DFT results

r2SCAN+D3(BJ) run on C8H10P2 (P21/c), at 2 GPa finished: calculated smallest direct gap = 3.420 eV
PBEsol run on CuAlCo5 (I4mm), +1.6% biaxial strain in the (001) plane, other dimensions held finished: density of states within about 0.2 eV of the Fermi level = 1.126 states/eV per atom, spin polarisation near the Fermi level = -63.60 %, largest spin moment on one atom = 1.738 μB, energy relative to the unstrained cell = 7.116 meV/atom, mean in-plane stress, positive in tension = 6.125 GPa
r2SCAN run on PtHf2Ge (P21/m), +0.5% biaxial strain in the (001) plane finished: volume = 19.0 Å³/atom
PBEsol run on cubic antiperovskite Ca3GeO (Pm-3m), +3% biaxial strain in the (001) plane finished: reflectance at 589 nm = 38.59 %, refractive index at 589 nm = 3.320, extinction coefficient at 589 nm = 1.721, refractive index at 193 nm = 0.927, extinction coefficient at 193 nm = 1.606
rev-vdW-DF2 run on Ga7InSe5S3 (P3m1), -4.5% biaxial strain in the (0001) plane, other dimensions held finished: hole mass (harmonic mean over directions) = 0.347 m_e, energy relative to the unstrained cell = 41.26 meV/atom, mean in-plane stress, positive in tension = -6.508 GPa
PBEsol run on PbK2Br6 (I4/m) finished: mean electron effective mass = 0.34 m_e
r2SCAN run on Pt5Pd (C2/m) finished: lattice constant a = 12.13 Å, lattice constant b = 2.780 Å, lattice constant c = 5.574 Å, density = 19.63 g/cm³, mean distance to the nearest neighbour = 2.770 Å, β of the conventional cell = 103.1 °
LAK run on CuKRbP (P21/m) (remark: doubtful: it includes the strain energy of another functional's geometry) finished: formation energy = -0.45 eV/atom
BEEF-vdW run on FeBe4Si (F-43m) finished: lowest optical phonon at the zone centre (negative if imaginary) = 266.1 cm⁻¹
r2SCAN run on Al2Y6O (Fm-3m) finished: bulk modulus = 66 GPa
HSE06+D3 run on C2HCl5 (Pnma) finished: volume = 22.9 Å³/atom
HSE06 run on CaO2 (I4/mmm), at 8 GPa finished: calculated band gap = 4.84 eV
PBEsol run on RhLa3S2 (I4/mmm) finished: elastic constant C44 = 29.70 GPa, Poisson's ratio (Hill average) = 0.307, longitudinal speed of sound in a polycrystal = 4.412 km/s, transverse speed of sound in a polycrystal = 2.329 km/s, elastic Debye temperature = 265.6 K
PBEsol run on CoCu5Ni2 (I4/mmm) finished: lowest optical phonon at the zone centre (negative if imaginary) = 142.5 cm⁻¹
HSE06 run on In2PtIrMg4 (P-6m2) finished: density of states within about 0.2 eV of the Fermi level = 0.439 states/eV per atom, shear modulus (Hill average) = 30.95 GPa, Young's modulus (Hill average) = 83.38 GPa, elastic constant C11 = 161.6 GPa, elastic constant C12 = 106.0 GPa, elastic constant C13 = 40.63 GPa
SCAN+rVV10 run on SnAl2MgO6 (P-3m1), at 3 GPa finished: volume = 10.6 Å³/atom
HSE06+D3(BJ) run on C14H4Se12 (P-1), on the lattice of C14H4S12 finished: mean electron effective mass = 1.68 m_e
PBEsol run on CdK2 (P6/mmm) finished: density of states within about 0.2 eV of the Fermi level = 0.774 states/eV per atom, mean Fermi velocity = 5.516 10⁵ m/s, shear modulus (Hill average) = 1.55 GPa, Young's modulus (Hill average) = 4.36 GPa, elastic constant C11 = 10.67 GPa, elastic constant C12 = 9.40 GPa
rVV10 run on COSe (R3m), +3% biaxial strain in the (10-10) plane (remark: without LO-TO splitting) finished: highest zone-center phonon frequency = 1914 cm-1
SevenNet-l3i5 (machine-learned potential) run on Zn2PbNa2S4 (C2/m) finished: formation energy = -0.81 eV/atom
PBEsol run on PbCoMgLi (F-43m) (remark: doubtful) finished: largest spin moment on one atom = 0.197 μB
PBEsol run on RbErS2 (R-3m), +2% uniaxial strain along [1-100] finished: volume = 26.4 Å³/atom; vs measured: unstrained RbErS2 (R-3m): volume = 26.67 Å³/atom (293 K, diffraction)
TM run on ReWMoNbSe8 (Pmm2), +1.5% biaxial strain in the (010) plane finished: density of states within about 0.4 eV of the Fermi level = 0.414 states/eV per atom
LDA+U run on Co2GdGe2 (I4/mmm) finished: net magnetic moment = 0.00 μB/atom